Calculated properties

| Crystal | Symmetry | Case | Theory | Remark | Result | experiment |
|---|---|---|---|---|---|---|
| orthorhombic SnSO5 | No. 62 | - | r2SCAN meta-GGA | - | electron band mass 0.36 m_0 | - |
| Y2CaSe4 | Fd-3m | - | MACE-MPA-0 (machine-learned potential) | - | softest optical mode frequency at q = 0 (negative if unstable) 47.56 1/cm | - |
| trigonal Si2GeSn | No. 156 | - | DFT (PBE) | - | volume 25.2 A^3/atom | - |
| trigonal W2Mo2Se7Te | No. 156 | - | DFT (PBE) | - | orientationally averaged effective hole mass (harmonic average) 1.472 m_0 | - |
| orthorhombic WMo2ReS8 | No. 25 | under uniaxial strain of +1.5% in the [001] direction | PBE+D3(BJ) | - | volume 17.4 A^3/atom | - |
| SnGeSi2O8 | Pm | +1.5% biaxial strain in the (001) plane, other dimensions held | r²SCAN+D3(BJ)-ATM | - | orientationally averaged effective hole mass (harmonic average) 1.399 m_0; strain energy 7.930 meV/atom; average in-plane stress (σ_xx + σ_yy)/2 (tensile > 0) 8.998 GPa | - |
| hexagonal PdNiSi | No. 194 | - | revPBE | - | volume 13.0 A^3/atom | - |
| monoclinic Mo4S7Se | No. 6 | - | HSE06@PBE | - | calculated E_g 1.22 eV | - |
| monoclinic SnSi11 | No. 8 | under uniaxial strain of -1.5% in the [001] direction | PBE0@PBE | - | calculated E_g 1.57 eV | - |
| hexagonal AgAu3InBi | No. 187 | - | PET-OMat-S (machine-learned potential) | - | softest optical mode frequency at q = 0 (negative if unstable) -28.45 1/cm | - |
| hexagonal SrCuSb | No. 194 | under uniaxial strain of -1% in the [0001] direction | r2SCAN meta-GGA | - | lattice constant a 4.522 Å; lattice parameter c 8.808 Å; ρ_calc 5.812 g/cm^3; mean distance to the closest neighbouring atom 2.879 Å; shortest Sb nearest-neighbour distance 2.611 Å; distance from Sb to its farthest first-shell neighbor 2.611 Å | unstrained SrCuSb (P63/mmc): a = 4.527, c = 8.752 Å (powder, X-ray diffraction) |
| alpha-ferrous sulphate | - | under uniaxial strain of -1.2% in the [100] direction | HSE03 | - | calculated E_g 3.54 eV | - |
| tetragonal Ta2NbCo9 | No. 123 | - | DFT (PBE) | - | ΔH_f -0.22 eV/atom | - |
| trigonal ZnHg5Te6 | No. 157 | - | Stillinger-Weber (force field) | - | softest optical mode frequency at q = 0 (negative if unstable) 40.14 1/cm | - |
| Ge5Si3 | P3m1 | -3.6% uniaxial strain along [0001] | DFT (PBE) | - | calculated E_g 0.00 eV | - |
| cubic Ta6AuAg | No. 200 | - | EAM (force field) | - | volume 18.8 A^3/atom | - |
| orthorhombic LiAlTi2O6 | No. 25 | with the lattice vectors of LiAlZr2O6 | LAK | doubtful: the cells may differ in a second way, such as a distortion that only some of them made, so their differences needn't come from the stated change | calculated E_g (direct) 2.501 eV | - |
| rhombohedral NaLaO2 (sodium lanthanum oxide) | No. 166 | - | MS2 | - | electron band mass 1.27 m_0 | - |
| rhombohedral Ti4MoCN4 | No. 160 | - | AM05 | - | calculated E_g 0.00 eV | - |
| Bi2Sb4Se6Te3 | - | sheet | PBE+D3(BJ) | - | VBM depth below vacuum 5.58 eV | - |
| orthorhombic B2Al3AsSb4 | No. 44 | - | MACE-MPA-0 (machine-learned potential) | - | Debye temperature from elastic constants 258.4 K | - |
| Bi3SbSe3Te3 | - | nanosheet | DFT (PBE) | - | lattice constant a 4.275 Å; lattice constant b 7.386 Å; mean distance to the closest neighbouring atom 2.935 Å; thickness d from the bottommost to the topmost atom 7.683 Å | - |
| MoRu2Ir2Al4 | P3m1 | +1.5% uniaxial strain along [0001] | r2SCAN meta-GGA | - | volume 16.9 A^3/atom | - |
| monoclinic HfZrNi2Si4 | No. 6 | +1.5% equibiaxial strain in (001) | RPBE | - | density of states within about 0.2 eV of the Fermi energy 0.303 states/eV per atom | - |